Computed values

[HSE06@PBE] CsSnBrI2 perovskite (#123): calculated band gap = 0.60 eV [experiment: CsSnBrI2 (phase not stated): optical gap 1.37 eV (Tauc plot)]
[LDA] Hf2ZrWC4 (#12), -1.5% biaxial strain in the (100) plane: density of states within about 0.2 eV of the Fermi level = 0.296 states/eV per atom
[GGA-PBEsol] Cd3B2Ge3C2 (#187), at 4.5 GPa: density of states within about 0.2 eV of the Fermi level = 0.310 states/eV per atom
[PET-MAD-S 1.6 (machine-learned potential)] B3PAsSb (P3m1): volume = 14.4 Å³ per atom
[GGA-PBE] HfMoPt8 (P-1), +2.4% uniaxial strain along [001]: density of states within about 0.2 eV of the Fermi level = 1.021 states/eV per atom
[rigid-ion Morse (force field)] Mg4SnSiO8 (#156): lowest optical phonon at the zone centre (negative if imaginary) = -64.90 cm⁻¹
[GGA-PBEsol] ZrTi7Si8 (#38), -1.6% biaxial strain in the (100) plane: volume = 14.5 Å³ per atom
[GGA-PBE] ZrN (#194) (remark: doubtful: it includes the strain energy of another functional's geometry): formation energy = -1.71 eV per atom [experiment: ZrN (Fm-3m): formation enthalpy -365.3 kJ/mol (298.15 K)]
[rev-vdW-DF2] WO3 (#129): volume = 13.9 Å³ per atom [experiment: volume 13.83 Å³/atom (diffraction)]
[GGA-PBEsol] lanarkite (Pb2SO5): volume = 15.5 Å³ per atom [experiment: volume 15.39 Å³/atom (diffraction)]
[GGA-PBE] Cs2HF (#166), +1.2% uniaxial strain along [0001] (remark: without LO-TO splitting): highest zone-center phonon frequency = 590 cm⁻¹
[GGA-PBEsol] W4Ag (I4/m): density of states within about 0.2 eV of the Fermi level = 0.793 states/eV per atom
[LDA] NiCu3Al3 (#8), -0.75% uniaxial strain along [010]: density of states within about 0.2 eV of the Fermi level = 0.240 states/eV per atom
[LDA] CuAl (#166): density of states within about 0.2 eV of the Fermi level = 0.311 states/eV per atom
[r²SCAN] MnFe7 (P2/m), +3% biaxial strain in the (001) plane: density of states within about 0.2 eV of the Fermi level = 0.812 states/eV per atom, spin polarisation near the Fermi level = -64.38 %, largest spin moment on one atom = 3.297 μB
[MACE-MPA-0 (machine-learned potential)] ScGa3Al4N8 (#8): lowest optical phonon at the zone centre (negative if imaginary) = 104.5 cm⁻¹